{"compound": "hexagonal Mn6RuPd", "space_group": "P-6m2, #187", "method": "DFT (PBEsol)", "density of states within about 0.2 eV of the Fermi level [states/eV per atom]": 1.091}
{"compound": "MgCd2SnO4", "space_group": "P3m1", "method": "DFT (PBEsol)", "formation energy [eV per atom]": -1.34}
{"compound": "Ag3Cu2NiIn2", "space_group": "Amm2", "method": "PET-OMat-S (machine-learned potential)", "shear modulus (Hill average) [GPa]": 26.84, "Young's modulus (Hill average) [GPa]": 73.71, "Poisson's ratio (Hill average)": 0.373, "longitudinal speed of sound in a polycrystal [km/s]": 3.765, "transverse speed of sound in a polycrystal [km/s]": 1.695, "elastic Debye temperature [K]": 223.9}
{"compound": "NbWS4", "system": "sheet", "method": "DFT (PBE)", "lattice constant a [Å]": 3.273, "lattice constant b [Å]": 5.684, "mean distance to the nearest neighbour [Å]": 2.431, "height between the outermost atoms [Å]": 3.140, "shortest distance from Nb to its first shell of neighbours [Å]": 2.458, "longest distance from Nb to its first shell of neighbours [Å]": 2.485}
{"compound": "rhombohedral WHfCAl", "space_group": "R3m, #160", "system": "lattice fixed to that of WTiCAl", "method": "MACE-MPA-0 (machine-learned potential)", "lowest optical phonon at the zone centre (negative if imaginary) [cm⁻¹]": 127.5}
{"compound": "YScGa2O6", "space_group": "P-3m1", "method": "SevenNet-0 (machine-learned potential)", "lowest optical phonon at the zone centre (negative if imaginary) [cm⁻¹]": 104.0}
{"compound": "InGaPSb", "space_group": "R3m", "method": "DFT (PBE)", "volume [Å³ per atom]": 28.4}
{"compound": "rutile GeO2", "system": "ε_biax = +1% in the (001) plane, all other strains zero", "experimental value": "unstrained GeO2 (rutile-type, P42/mnm): highest zone-centre phonon 873 cm⁻¹ (300 K, micro-Raman spectroscopy)", "method": "PBE+D3(BJ)-ATM", "remark": "without LO-TO splitting", "highest zone-center phonon [cm⁻¹]": 781}
{"compound": "trigonal MoSiC2", "space_group": "P3m1, #156", "method": "PET-MAD-S 1.6 (machine-learned potential)", "lowest optical phonon at the zone centre (negative if imaginary) [cm⁻¹]": 79.62}
{"compound": "cubic Ge5As3", "space_group": "Pm-3m, #221", "method": "PET-OMAD-S (machine-learned potential)", "remark": "without LO-TO splitting", "highest zone-center phonon [cm⁻¹]": 163}
{"compound": "SrCeO3", "space_group": "P3m1", "system": "-1% biaxial strain in the (0001) plane", "method": "MACE-MPA-0 (machine-learned potential)", "volume [Å³ per atom]": 15.6}
{"compound": "rhombohedral ordered CdSe0.2Te0.8", "space_group": "R3m, #160", "method": "DFT (LDA)", "formation energy [eV per atom]": -0.26}